DFT results

Ga3Al5N8 (space group C222), ε_[100] = +1.5%, uniaxial; HSE06; volume per atom 8.7 Å³ per atom
AgPdK5O2 (space group P4/mmm), ε_[001] = +1%, uniaxial; PBEsol; volume per atom 28.7 Å³ per atom
NiAs-type AlAs (space group P63/mmc), -2% uniaxial strain along [0001]; PBEsol; volume per atom 17.9 Å³ per atom [observed: unstrained AlAs (F-43m): volume 22.67 Å³/atom (diffraction)]
Al3Ru (space group P63/mmc), biaxial ε∥ = -2%, (11-20) plane; MACE-MPA-0 (machine-learned potential); volume per atom 14.9 Å³ per atom